With LDA, we obtain for monoclinic Cs2Pb2Cl3Br3 (Cm) (+0.8% biaxial strain in the (100) plane) a longest distance from Cl to its first shell of neighbours of 2.845 Å and a strain normal to the (100) plane of -0.917 %.
Calculations on hexagonal intermetallic CaMg4Yb (P-6m2) with PBEsol yield an energy of formation of -0.10 eV per atom.
With r2SCAN, we obtain for hexagonal thallium monoselenide (P63/mmc) (+0.5% biaxial strain in the (0001) plane) a density of states within about 0.2 eV of the Fermi level of 0.512 states/eV per atom, a mean Fermi velocity of 5.671 10⁵ m/s, an energy relative to the unstrained cell of 0.488 meV/atom and a mean in-plane stress, positive in tension of 0.213 GPa.
Calculations on trigonal SiSSe (P3m1) with PET-MAD-S 1.6+D3(BJ) (machine-learned potential) yield a shear modulus (Hill average) of 32.26 GPa, a Young's modulus (Hill average) of 79.80 GPa, an elastic constant C11 of 174.5 GPa, an elastic constant C12 of 52.60 GPa, an elastic constant C13 of 7.07 GPa and an elastic constant C33 of 57.02 GPa.
With PBEsol, we obtain for hexagonal Ni2AsSb (P-6m2) (at 2 GPa) a lattice constant a of 3.745 Å, a lattice constant c of 5.002 Å, a density of 8.584 g/cm³, a mean distance to the nearest neighbour of 2.445 Å, a shortest distance from Ni to its first shell of neighbours of 2.391 Å and a longest distance from Ni to its first shell of neighbours of 2.611 Å.
With PBE, we obtain for monoclinic intermetallic FeCoNi2 (C2/m) a volume of 11.1 Å³ per atom.
With PBE+D3(BJ), we obtain for Sn3MgO4 (P4mm) a hole mass (harmonic mean over directions) of 1.110 m_e.
Calculations on a sheet of NbSSe with LDA yield a density of states within about 0.2 eV of the Fermi level of 0.887 states/eV per atom.
Calculations on tetragonal Sr2TiFeO6 (strontium titanium iron oxide) (P4/mmm) with PET-OMat-S (machine-learned potential) yield a bulk modulus of 139 GPa.
With TPSS, we obtain for monoclinic Pd2NiPtGe4 (palladium nickel platinum germanide) (Pm) (remark: doubtful: it includes the strain energy of another functional's geometry) an energy of formation of -0.42 eV per atom.
With PBEsol, we obtain for monoclinic TiPt7Si5Ge3 (Pm) an energy of formation of -0.62 eV per atom.
Calculations on vacancy-ordered double perovskite cesium hexachlorotellurate (Fm-3m) (-1% biaxial strain in the (001) plane) with PBE yield a calculated band gap of 2.59 eV. Experimentally, unstrained Cs2TeCl6 (Fm-3m) has an optical gap of 2.51 eV (powder, optical absorption edge).
Calculations on rhombohedral SbTaC2 (R3m) with r2SCAN+rVV10+SOC (remark: doubtful: it includes the strain energy of another functional's geometry) yield an energy of formation of 0.52 eV per atom.
Calculations on MoSi2-type AlAu2 (I4/mmm) with PET-OMat-S (machine-learned potential) (remark: without LO-TO splitting) yield a top optical phonon of 182 cm⁻¹.
With PBEsol, we obtain for tetragonal La2NiTi3O10 (lanthanum nickel titanium oxide) (I-4m2) a lattice constant a of 3.787 Å, a lattice constant c of 25.80 Å, a density of 5.747 g/cm³, a mean distance to the nearest neighbour of 1.972 Å, a shortest distance from O to its first shell of neighbours of 1.820 Å and a longest distance from O to its first shell of neighbours of 1.950 Å.
With PBEsol, we obtain for trigonal Mg2CdZnS4 (magnesium cadmium zinc sulfide) (P3m1) (on the lattice of Mg2CdZnSe4) a hole mass (harmonic mean over directions) of 0.527 m_e, a shear modulus (Hill average) of 21.21 GPa, a Young's modulus (Hill average) of 52.01 GPa, an elastic constant C11 of 60.61 GPa and an elastic constant C12 of 19.71 GPa.